Calculated properties

crystal  space group  system  functional  volume per atom [A^3/atom]  experiment
Zn₄STe₃  Amm2  -  LDA  25  -
Pt₂Ag  P-3m1  -  MS0  15  -
Hf₂CSe  R-3m  -  GGA-PBEsol  16  -
α-magnesium sesquicarbide  -  -  LDA  12  -
ZrPt2Ni  P4/mmm  -  LDA  15  -
MgZn₂S₃  P3m1  under 2 GPa  r²SCAN  20  -
PtPdAg4  Pmmm  -  EAM (force field)  16  -
Ac₄N₂O₂BrCl  Cm  -  MACE-MPA-0 (machine-learned potential)  24  -
anti-K2NiF4-type Ca₄P₂O  -  -  GGA-PBEsol  21  -
orthorhombic tantalum(V) nitride  -  +2.25% equibiaxial strain in (010)  r²SCAN  13  unstrained Ta3N5 (Cmcm): volume = 12.73 Å³/atom (diffraction)
CaF₂ (calcium fluoride)  Fm-3m  -  GGA-PBEsol  13  volume = 13.59 Å³/atom (298 K, diffraction)
NaLiH₄O₂BrI  Pm  under 8 GPa  r2SCAN+D3(BJ)  12  -